Computed values

formula & space group & case & method & remark & result & experiment \\
\hline
CaAg & Cmcm & -0.5% biaxial strain in the (001) plane & PBE & - & average volume per atom 27 Å3/atom & unstrained CaAg (Cmcm): volume = 27.05 Å³/atom (diffraction) \\
SnWO$_{5}$ & I4mm & - & PET-OMAD-S (machine-learned potential) & without LO-TO splitting & top zone-centre optical mode 1009 cm-1 & - \\
AlFe$_{3}$O$_{6}$ & R3 & - & PET-OMat-S (machine-learned potential) & - & minimum optical phonon frequency ω$_{min}$ at the Γ point (imaginary modes negative) 178.3 cm-1 & - \\
rock-salt silver chloride & Fm$\bar{3}$m & - & HSE06 & - & computed VBM–CBM gap 2.4 eV & band gap = 3.25 eV (indirect) \\
TiGeC2 & P63mc & - & PET-MAD-S 1.6 (machine-learned potential) & - & arithmetic mean of the Voigt and Reuss shear moduli 79.25 GPa; Hill-averaged Young's modulus 204.3 GPa; C$_{11}$ 295.4 GPa; C$_{12}$ 90.21 GPa; C$_{13}$ 108.8 GPa; C$_{33}$ 246.2 GPa & - \\
Sn3Si5 & P-43m & +1.2% uniaxial strain along [111] & PBEsol & - & ΔE vs. the undeformed cell 1.379 meV/atom; σ$_{uniaxial}$ (tensile > 0) 1.476 GPa & - \\
MgHfTa$_{2}$O$_{8}$ & C2 & - & HSE06@PBE & - & computed direct band gap 5.795 eV & - \\
Li$_{2}$VNbO$_{6}$ & Fm$\bar{3}$m & - & PBEsol & doubtful & conduction-band effective mass 0.38 m_e & - \\
Sc$_{3}$Al$_{2}$N$_{5}$ & R$\bar{3}$m & biaxial ε$_{∥}$ = -3%, (0001) plane & PBEsol & - & ΔE vs. the undeformed cell 33.24 meV/atom; average of the two in-plane principal stresses (tension taken as positive) -18.44 GPa & - \\
CaMg5SnGeO2 & Amm2 & - & r2SCAN & - & average volume per atom 17 Å3/atom & - \\
VHfSSe$_{3}$ & Pm & - & PBE & - & computed VBM–CBM gap 0.0 eV & - \\
Pd2Si & Fm-3m & - & PBEsol & without LO-TO splitting & top zone-centre optical mode 328 cm-1 & - \\